[r²SCAN] orthorhombic As3 Cu4 La4 P1 (Imm2, no. 44), P = 1.5 GPa: a-axis length = 4.099 angstrom, unit-cell edge length b = 17.10 angstrom, c-axis length = 7.109 angstrom, mass per unit volume = 7.101 g/cc, nearest-neighbor distance averaged over all atoms = 2.613 angstrom, minimum first-shell distance around P = 2.298 angstrom
[r2SCAN+rVV10] trigonal Hf2 S2 Se4 Ta1 (P3m1, no. 156), ε_[0001] = +0.8%, uniaxial: a-axis length = 3.624 angstrom, c-axis length = 18.49 angstrom, mass per unit volume = 7.249 g/cc, nearest-neighbor distance averaged over all atoms = 2.586 angstrom, minimum first-shell distance around S = 2.511 angstrom, maximum first-shell bond length around sulfur = 2.525 angstrom
[r²SCAN] monoclinic Al2 Ti2 W1 (C2/m, no. 12), under biaxial strain of +1.2% in the (001) plane: a-axis length = 13.06 angstrom, unit-cell edge length b = 4.528 angstrom, c-axis length = 2.798 angstrom, mass per unit volume = 6.839 g/cc, nearest-neighbor distance averaged over all atoms = 2.664 angstrom, minimum first-shell distance around Ti = 2.713 angstrom
[r²SCAN] hexagonal Al3 Ni1 Y3 Zn2 (P-62m, no. 189), ε_[0001] = -1%, uniaxial: a-axis length = 7.022 angstrom, c-axis length = 4.101 angstrom, mass per unit volume = 5.093 g/cc, nearest-neighbor distance averaged over all atoms = 2.718 angstrom, minimum first-shell distance around Zn = 2.791 angstrom, maximum first-shell bond length around zinc = 2.963 angstrom
[PBEsol] V4MnIr5 (P4/mmm): a-axis length = 2.689 angstrom, c-axis length = 18.33 angstrom, mass per unit volume = 15.28 g/cc, nearest-neighbor distance averaged over all atoms = 2.627 angstrom
[r2SCAN+D3(BJ)] triclinic C₁₀H₁₂Br₂CuN₄O₂ (P-1, no. 2), P = 4 GPa (remark: doubtful: two programs disagree under rVV10): a-axis length = 3.574 angstrom, minimum first-shell distance around Cu = 1.995 angstrom, maximum first-shell bond length around copper = 1.995 angstrom; vs lab value: C10H12Br2CuN4O2 (P-1): a = 3.926, b = 7.471, c = 11.568 Å (single crystal, 123 K, single-crystal X-ray diffraction, on the paper's own axes)
[r²SCAN] Ti2Co3NiAl10 (Amm2): a-axis length = 5.493 angstrom, unit-cell edge length b = 5.494 angstrom, c-axis length = 14.35 angstrom, mass per unit volume = 4.608 g/cc, nearest-neighbor distance averaged over all atoms = 2.475 angstrom, minimum first-shell distance around Al = 2.382 angstrom
[HSE06] orthorhombic Bi1 Br2 Ca8 Sb1 Te4 (C222, no. 21): a-axis length = 9.013 angstrom, unit-cell edge length b = 12.66 angstrom, c-axis length = 9.029 angstrom, mass per unit volume = 4.261 g/cc, nearest-neighbor distance averaged over all atoms = 3.132 angstrom
[r2SCAN+rVV10] Bi4SSeTe4 (R3m), -2% uniaxial strain along [11-20]: a-axis length = 4.284 angstrom, c-axis length = 61.50 angstrom, mass per unit volume = 7.524 g/cc, nearest-neighbor distance averaged over all atoms = 3.015 angstrom, minimum first-shell distance around S = 3.003 angstrom, maximum first-shell bond length around sulfur = 3.033 angstrom
[r²SCAN] monoclinic Ag7 Au1 Ca2 P4 (Pm, no. 6), under biaxial strain of -2.4% in the (001) plane: a-axis length = 7.693 angstrom, unit-cell edge length b = 4.060 angstrom, c-axis length = 8.173 angstrom, mass per unit volume = 7.520 g/cc, nearest-neighbor distance averaged over all atoms = 2.598 angstrom, minimum first-shell distance around P = 2.449 angstrom
[PBEsol] Co2NiAg3 (P3m1), +1% biaxial strain in the (0001) plane: a-axis length = 2.713 angstrom, c-axis length = 13.07 angstrom, mass per unit volume = 9.971 g/cc, nearest-neighbor distance averaged over all atoms = 2.593 angstrom, minimum first-shell distance around Ni = 2.380 angstrom, maximum first-shell bond length around nickel = 2.713 angstrom
[r²SCAN] triclinic C1 Ge1 Si6 Sn4 (P1, no. 1), under biaxial strain of -1% in the (010) plane: a-axis length = 5.578 angstrom, unit-cell edge length b = 6.903 angstrom, c-axis length = 7.939 angstrom, mass per unit volume = 4.548 g/cc, nearest-neighbor distance averaged over all atoms = 2.269 angstrom, minimum first-shell distance around Sn = 2.514 angstrom
[r²SCAN] orthorhombic Hg2 S1 Sn2 Te3 (Pmmm, no. 47): a-axis length = 4.241 angstrom, unit-cell edge length b = 6.240 angstrom, c-axis length = 8.536 angstrom, mass per unit volume = 7.744 g/cc, nearest-neighbor distance averaged over all atoms = 2.954 angstrom
[r²SCAN] Hf3Co2Cu2 (I4/mmm), at 3 GPa: a-axis length = 3.179 angstrom, c-axis length = 21.03 angstrom, mass per unit volume = 12.19 g/cc, nearest-neighbor distance averaged over all atoms = 2.632 angstrom, average distance from the Hf site to its 14 nearest neighbors = 2.943 angstrom
[HSE06] hexagonal Ba2 I6 Sr1 (P-62m, no. 189), ε_[11-20] = +1.6%, uniaxial: a-axis length = 9.153 angstrom, c-axis length = 5.021 angstrom, mass per unit volume = 5.064 g/cc, nearest-neighbor distance averaged over all atoms = 3.527 angstrom, minimum first-shell distance around Ba = 3.492 angstrom, maximum first-shell bond length around barium = 3.812 angstrom
[PBEsol] tetragonal Ga5 Mn2 (P4/mbm, no. 127), under biaxial strain of +2.4% in the (110) plane: a-axis length = 8.706 angstrom, c-axis length = 2.712 angstrom, mass per unit volume = 7.413 g/cc, nearest-neighbor distance averaged over all atoms = 2.599 angstrom, minimum first-shell distance around Ga = 2.553 angstrom, maximum first-shell bond length around gallium = 2.878 angstrom; vs lab value: unstrained Ga5 Mn2 (κ, Hg5Mn2 type, P4/mbm): a = 8.8, c = 2.69 Å
[r²SCAN] Ta3Co7FeAl (P3m1): a-axis length = 4.792 angstrom, c-axis length = 7.700 angstrom, mass per unit volume = 11.26 g/cc, nearest-neighbor distance averaged over all atoms = 2.477 angstrom
[HSE06] cubic K1 N2 V1 (Fd-3m, no. 227): a-axis length = 8.176 angstrom, mass per unit volume = 2.870 g/cc, nearest-neighbor distance averaged over all atoms = 2.175 angstrom
[HSE06] monoclinic In₂Si₂O₇ (indium disilicate) (C2/m, no. 12): a-axis length = 6.638 angstrom, unit-cell edge length b = 8.652 angstrom, c-axis length = 4.718 angstrom, mass per unit volume = 5.002 g/cc, nearest-neighbor distance averaged over all atoms = 1.715 angstrom, cell angle beta (conventional cell) = 102.9 °; vs lab value: a = 6.626, b = 8.604, c = 4.707 Å (single crystal, 300 K, single-crystal X-ray diffraction, on the paper's own axes), density 5112 kg/m³
[r2SCAN+rVV10] Ti4MoWSe2Te10 (Cm), -2% uniaxial strain along [010]: a-axis length = 13.98 angstrom, unit-cell edge length b = 10.69 angstrom, c-axis length = 6.325 angstrom, mass per unit volume = 6.795 g/cc, nearest-neighbor distance averaged over all atoms = 2.648 angstrom, minimum first-shell distance around Te = 2.724 angstrom
[r²SCAN] rhombohedral Al1 O6 Sc1 Zn3 (R3m, no. 160), P = 4.5 GPa: a-axis length = 3.194 angstrom, c-axis length = 40.91 angstrom, mass per unit volume = 5.016 g/cc, nearest-neighbor distance averaged over all atoms = 1.930 angstrom, minimum first-shell distance around Al = 1.844 angstrom, maximum first-shell bond length around aluminum = 1.875 angstrom
[PBEsol] cubic Ga1 Li2 Rh1 (F-43m, no. 216): a-axis length = 5.945 angstrom, mass per unit volume = 5.896 g/cc, nearest-neighbor distance averaged over all atoms = 2.574 angstrom, minimum first-shell distance around Li = 2.574 angstrom, maximum first-shell bond length around lithium = 2.574 angstrom; vs lab value: a = 6.032 Å
[r²SCAN] monoclinic Hf1 S3 Zr1 (C2/m, no. 12), ε_[100] = +0.8%, uniaxial: a-axis length = 6.307 angstrom, unit-cell edge length b = 10.79 angstrom, c-axis length = 6.300 angstrom, mass per unit volume = 6.019 g/cc, nearest-neighbor distance averaged over all atoms = 2.523 angstrom, minimum first-shell distance around Zr = 2.564 angstrom
[r²SCAN] tetragonal Mn4 Ni1 Pt5 (P4/mmm, no. 123), P = 1.5 GPa: a-axis length = 2.891 angstrom, c-axis length = 17.39 angstrom, mass per unit volume = 14.33 g/cc, nearest-neighbor distance averaged over all atoms = 2.673 angstrom, average distance from the Mn site to its 12 nearest neighbors = 2.765 angstrom